Computed values

With DFT-PBEsol, we obtain for LiNaH6Si4O12 in Cc, monoclinic a mean electron effective mass of 0.51 m_e.
Experiment gives CuInSe2 (chalcopyrite, I-42d) an electron mass of 0.08 m_e (Shubnikov-de Haas effect). With DFT-PBEsol, we obtain for CuInSe2 in I-42m a mean electron effective mass of 0.22 m_e.
With r²SCAN+rVV10, we obtain for a 2D form of Mo2SeTe3 in Cm, monoclinic (3-layer slab) a mean electron effective mass of 0.68 m_e.
With mTASK, we obtain for ZrHf4S4Se6 in Cm, monoclinic (remark: doubtful) a mean electron effective mass of 0.57 m_e.